We ran r2SCAN+rVV10 on the (100) Be2GeTe4 surface (No. 112) and found that its specific surface energy is 0.54 J m-2.
We ran PBEsol on C6Co21Si2 (No. 225) and found that its maximum magnetic moment on an individual atom is 1.62 μB, its magnetization is 0.72 T, its modulus of the electron spin polarization P(E_F) is 14 % and its min(E_non-FM) − E_FM is 26 meV per magnetic atom.
We ran revTPSS on CMo3Pd3 (No. 12) and found that its cell volume per atom is 13.6 Å³ per atom.
We ran r2SCAN+rVV10 on the (210) LiSn2Te3 surface (No. 123) and found that its specific surface energy is 0.36 J m-2.
We ran r2SCAN on KC2PO4N4H6 (No. 43) and found that its shear modulus of elasticity is 13 GPa and its Young's modulus (Y) is 33 GPa.
When the (110) GeNi2Zn surface (No. 225) (slab: large) is calculated with r2SCAN, the H adsorption energy (r2SCAN) is -0.49 eV.
When In5N11Zr8 (No. 166) is calculated with r2SCAN, the theoretical E_gap is 0.00 eV.
We ran r2SCAN on Ga2Li2S4SiTe2 (No. 122) and found that its cell volume per atom is 24.2 Å³ per atom.
We ran r2SCAN on the (115) La5RhSn4 surface (No. 63) and found that its specific surface energy is 0.72 J m-2.
When AgLiS3Si (No. 20) is calculated with r2SCAN, the E_f is -0.83 eV atom⁻¹.
We ran r2SCAN+rVV10 on barium magnesium fluoride (No. 36) and found that its theoretical smallest valence-to-conduction band separation at the same k-point is 8.04 eV. Experimentally, it has an optical gap of 9.5 eV (absorption onset from transmission and excitation spectra).
We ran r2SCAN on O5PaV (No. 57) and found that its ρ is 6.38 g/cm3, its E_hull (compound itself excluded from the hull) is -32 meV per atom and its cohesive energy E_c is 6.77 eV atom⁻¹.
We ran r2SCAN on the (10-10) surface of wurtzite MgTe (P63mc) and found that its specific surface energy is 0.35 J m-2.
When the (01-12) Hg7Mg8Ti surface (No. 160) is calculated with r2SCAN (remark: on the Mg3TiHg4 side of (01−12), next to Mg and Ti), the H2 dissociated-state energy with the fragments next to each other (r2SCAN meta-GGA) is -0.09 eV.
When MgSnS2 (Cmc21) is calculated with HSE06+D3, the theoretical E_gap is 2.17 eV.
We ran PBEsol on the (101) manganese monoboride surface (No. 63) and found that its specific surface energy is 2.99 J m-2.
When AsPt3Te5 (No. 157) is calculated with r2SCAN, the E_f is -0.40 eV atom⁻¹.
We ran r2SCAN on Co6Fe4MnSi (No. 71) and found that its cell volume per atom is 11.3 Å³ per atom.
When N18Ta3W8 (No. 38) is calculated with PBEsol, the magnetic moment per atom is 0.00 μB per atom.
When the (112) La2MoO6 surface (No. 142) is calculated with r2SCAN, the specific surface energy is 0.70 J m-2.
We ran r2SCAN on the (111) surface of Pb2Pa2O7 (Fd-3m) (remark: perhaps lowered by a distortion) and found that its specific surface energy is 1.31 J m-2.
We ran r2SCAN on Al17Co7Ti6 (No. 225) and found that its ρ is 4.72 g/cm3, its cohesive energy E_c is 4.60 eV atom⁻¹ and its DOS at E_F is 0.527 per eV per atom.
When Cd3Cs2S4 (No. 5) is calculated with r2SCAN, the theoretical smallest valence-to-conduction band separation at the same k-point is 1.98 eV.
When ordered OsTe1.5Se0.5 (No. 4) is calculated with r2SCAN+rVV10, the E_f is -0.15 eV atom⁻¹.
We ran r2SCAN+rVV10 on LiInSeS (P-3m1) and found that its B_0 is 31 GPa.
When the (110) B2MnRh5Y2 surface (No. 127) is calculated with r2SCAN, the specific surface energy is 2.02 J m-2.
When CrNaO4Ti (No. 59) (element: Na, temperature: 600, vacancies: 2) is calculated with PET-OMat corrected by r2SCAN, by classical dynamics, the log₁₀ of the sodium self-diffusion coefficient (or its upper limit) from molecular dynamics with a DFT-corrected interatomic potential at 600 K with 2% of Na sites vacant is -5.02 cm²/s, the base-10 logarithm of the partial ionic conductivity of sodium at 600 K with 2% of Na sites unoccupied (value or upper bound) is -0.18 log₁₀ of S/cm and the E_a for Na diffusion (2% Na-site vacancies, DFT-corrected MLIP-MD) is 0.19 eV.
When BaSrZr2Nb2Ge2O2 (P4/nmm) is calculated with a learned potential, on a structure that the potential relaxed and DFT didn't, the equilibrium volume V_0 from ML force field relaxation only (no DFT relaxation) is 18.71 Å³ per atom, the MLIP formation energy (MLIP-relaxed structure, no DFT relaxation) is -1.559 eV atom⁻¹ and the ΔE_MLIP vs. competing phases (MLIP-relaxed, not DFT-relaxed) is 105 meV per atom.
We ran r2SCAN on Cl4H2K6O12Pt2S3Se (No. 1) and found that its magnetic moment per atom is 0.00 μB per atom.
When Sc2AsS (P4/nmm) is calculated with r2SCAN, the shear modulus of elasticity is 65 GPa and the Young's modulus (Y) is 160 GPa.
We ran TDDFT on the F centre (PBE0, in an embedded cluster) on LiNaO (No. 129) and found that its TDDFT ⟨E_abs⟩ of the F center is 4.24 eV, its TD-DFT energy of the lowest component of the F-centre absorption band is 3.99 eV and its F-band splitting from TDDFT is 0.37 eV.
We ran r2SCAN+U on MgNaO6WY (No. 4) and found that its shear modulus of elasticity is 78 GPa and its Young's modulus (Y) is 196 GPa.